DFT results

According to hybrid DFT (HSE06), Fe substituting for Ni in monoclinic Hf3NiSi3 (hafnium nickel silicide) (C2/m) (sublattice concentration 1/6) (remark: doubtful: it includes the strain energy of another functional's geometry) has a substitution energy of 1.90 eV. According to DFT-PBEsol, a neutral missing Se atom (next to 3 Cd and 1 Zn) in orthorhombic CdZnSe2 (cadmium zinc selenide) (Pmn2_1) (supercell size: 32 atoms, reference: pure elements) has a defect formation energy of 2.21 eV. According to DFT (LDA), CaPb2Te3 (Immm) (remark: doubtful: it includes the strain energy of another functional's geometry) has an energy of formation of -0.79 eV/atom. At the hybrid DFT (HSE06) level, trigonal Sr2YS3 (strontium yttrium sulfide) (P-3m1) shows a computed band gap of 0.00 eV. According to hybrid DFT (HSE06), tetragonal intermetallic SrCa2Au(1 1 0) (P4mm) (10.6-Å-thick slab) (remark: doubtful: it includes the strain energy of another functional's geometry) has a surface energy of 0.46 J/m2. At the DFT-PBEsol level, the (11-20) surface of KN3 (R-3m) (10.3 Å film) shows an ionization energy of 4.81 eV. At the MACE-MPA-0 (machine-learned potential) level, P substituting for O in rhombohedral Sr3CaIrO6 (strontium calcium iridium oxide) (R-3c) (sublattice concentration 1/24) shows a substitution energy of 4.89 eV. At the hybrid DFT (HSE06) level, Rb3K2CuAs2 (R-3m) shows an energy of formation of -0.37 eV/atom. According to PET-OMat-S+D3(BJ) (machine-learned potential), Au substituting for Te in hexagonal GaTe (sublattice concentration 1/16) has a substitution energy of 1.68 eV. At the hybrid DFT (HSE06) level, the (10-11) surface of BaCu4P2 (R-3m) (3.4 Å film) (remark: doubtful: it includes the strain energy of another functional's geometry) shows a surface energy of 0.99 J/m2. According to HSEsol, Y substituting for Gd in GdAgSi (P-62m) (1 in 9) has a density of states within about 0.4 eV of the Fermi level of 0.137 states/eV per atom, a spin polarisation near the Fermi level of 5.34 %, a net spin moment of the cell of 56.43 μB and a largest spin moment on one atom of 7.095 μB. According to DFT (r2SCAN), the (010) surface of MgCu2In2S5 (Cm) (3.9 Å film) has a mean distance to the nearest neighbour of 2.286 Å, a distance between the film's outermost nuclei of 3.456 Å and a shortest distance between two atoms of 2.229 Å. According to r²SCAN+D3(BJ), trigonal Ta2WMoSe8 (tantalum tungsten molybdenum selenide) (P3m1) has a lattice constant a of 3.374 Å and a lattice constant c of 25.92 Å. According to DFT-PBEsol, the (0 1 0) surface of monoclinic ScPb2BiO6 (scandium lead bismuth oxide) (P2_1/c) (8.8-Å-thick slab) has a surface energy of 0.92 J/m2. According to r²SCAN+D3(BJ), a neutral missing Cd atom (4-fold site) in monoclinic Cd2Sn3ZnO6 (cadmium tin zinc oxide) (Cm) (supercell size: 24 atoms, reference: pure elements) has a defect formation energy of 2.24 eV. According to DFT-PBEsol, rhombohedral ScSbNi2O6 (R3) has a largest spin moment on one atom of 1.390 μB. In experiments on ScSbNi2O6 (R3), the ordered moment is 1.72 μB (for Ni, 4 K, neutron powder diffraction). At the DFT (r2SCAN) level, a neutral Ag-on-Al antisite defect (site 4 of 4) in monoclinic intermetallic AgGa2Al5 (C2/m) (32-atom simulation cell) shows a mean outward shift of the defect site's first shell of neighbours of 0.009 Å and a largest shift of a host atom of 0.045 Å. According to r²SCAN+rVV10, the (100) surface of Fe7Ir (I4/mmm) (8.0 Å film) has a work function of 4.95 eV. According to DFT-PBEsol, YAsTe (Pnma) has a volume of 24.1 Å³/atom. According to DFT (LDA), hexagonal Ti4SnN2O (P-6m2) (remark: doubtful: it includes the strain energy of another functional's geometry) has an energy of formation of -1.96 eV/atom. At the TM level, a neutral Ag self-interstitial in rhombohedral intermetallic Mg4Pt2Ag (R-3m) (supercell size: 28 atoms, reference: pure elements) (remark: doubtful: it includes the strain energy of another functional's geometry) shows a defect formation energy of -0.36 eV. According to DFT (LDA), an isolated sheet of monoclinic HfTe5 (hafnium telluride) (Cm) (number of layers: 3) (remark: doubtful) has an ionization energy of 4.90 eV. According to hybrid DFT (HSE06), orthorhombic intermetallic La2Ir2Ni(1 0 0) (Immm) (6.4-Å-thick slab) (remark: doubtful: it includes the strain energy of another functional's geometry) has a surface energy of 1.31 J/m2. According to PBEsol+DMFT, Ir2Co3PtAl2 (Pmmm) has a largest lasting moment of a d shell in the paramagnet of 0.619 μB, a largest instantaneous moment of a d shell of 1.566 μB and a mass enhancement of the quasiparticles of 1.648.